Compound, Space group, Method, Cell volume per atom [Å3/atom], observed
Ba₃ZnCd₂, P3̄m1, DFT (LDA), 33, -
palladosilicide (Pd₂Si), -, DFT (PBEsol), 14, volume 13.94 Å³/atom (diffraction)